Calculated properties

Q: What does PET-OMAD-S (machine-learned potential) give for ordered In0.4Al0.6N (space group I-4m2, #119)?
A: The average lattice thermal conductivity at room temperature is 78.20 W/m·K, the basal-plane (⊥ c) lattice thermal conductivity at room temperature is 97.60 W/m·K and the Tr(κL)/3 at room temperature with zero isotopic mass variance is 78.73 W/m·K.

Q: What does PBEsol give for GaB2Sb3 (space group P3m1, #156) (remark: without LO-TO splitting)?
A: The maximum zone-center phonon frequency (no LO-TO splitting) is 574 cm^-1.

Task: estimate the r2SCAN result for Y2Si3 (space group Imm2, #44).
Answer: a-axis lattice constant 3.865 Å, cell parameter along the b axis 4.035 Å, cell length c 13.78 Å, volumetric mass density 4.049 g/cc and mean nearest-neighbour (NN) spacing 2.582 Å

Q: What does r2SCAN give for Pb3SeTe2 (space group Immm, #71) (+2% biaxial strain in the (001) plane)?
A: The elastic strain energy is 6.838 meV/atom and the average in-plane stress (tensile positive) is 1.602 GPa.

Q: What does LAK give for ScPS2 (space group C2/c, #15)?
A: The computed band-gap energy is 0.0 eV.

Q: What does r2SCAN give for Mg2Zn4S5Te (space group P3, #143)?
A: The static dielectric constant κ is 8.

Task: estimate the r2SCAN result for Pt4GaSn (space group P4/mmm, #123).
Answer: phonon-limited in-plane resistivity ρab at room temperature 5.040 μΩ cm, c-axis electron-phonon resistivity at room temperature 4.832 μΩ cm, electron-phonon coupling constant λ 0.258 and average distance an electron travels between collisions at room temperature 20.13 nm

Task: estimate the SCAN+rVV10 result for A15 Nb3Pt (space group Pm-3n).
Answer: average DOS within approximately ±0.2 eV of the Fermi level 1.207 states/eV per atom

Task: estimate the HSE06 result for ordered Zn0.75Cd0.25O (space group Pm-3m, #221).
Answer: computed band-gap energy 1.0 eV
Experiment gives Zn0.75Cd0.25O (alloy, P63mc) a band gap of 2.46 eV (film, near-band-edge luminescence).

Task: estimate the PET-OMAD-S (machine-learned potential) result for BaPtZnIn (space group R3m, #160) (remark: without LO-TO splitting).
Answer: maximum zone-center phonon frequency (no LO-TO splitting) 183 cm^-1

Q: What does AM05 give for vanadium digermanide (space group I4/mmm, #139) (+5.4% shear strain between [001] and [110])?
A: The average DOS within approximately ±0.2 eV of the Fermi level is 0.430 states/eV per atom, the average vF is 4.732 10⁵ m/s, the elastic strain energy is 20.75 meV/atom and the shear stress is 8.625 GPa.

Q: What does SevenNet-0 (machine-learned potential) give for BaLaTe2 (space group R-3m) (+2% biaxial strain in the (0001) plane)?
A: The elastic strain energy is 3.458 meV/atom and the average in-plane stress (tensile positive) is 0.712 GPa.

Q: What does B1WC give for double perovskite Cs2InBiCl6?
A: The lowest q = 0 optical phonon frequency ν_opt (minus sign if imaginary) is -39.89 cm^-1.

Task: estimate the Stillinger-Weber (force field) result for ordered HgSe0.5Te0.5 (space group P3m1, #156) (+2.25% uniaxial strain along [1-100]).
Answer: elastic strain energy 2.182 meV/atom and uniaxial stress (+ tensile, − compressive) 1.016 GPa

Q: What does PET-OMat-S (machine-learned potential) give for Ta2NiAl3 (space group R-3m, #166)?
A: The elastic modulus C44 is 114.8 GPa, the Hill-averaged Poisson ratio is 0.222, the longitudinal wave velocity of the polycrystalline aggregate is 5.837 km/s, the shear sound speed (polycrystalline) is 3.489 km/s and the θD from elastic constants is 468.3 K.

Task: estimate the r2SCAN result for Sn5Si2C (space group Cmm2, #35) (remark: without LO-TO splitting).
Answer: maximum zone-center phonon frequency (no LO-TO splitting) 719 cm^-1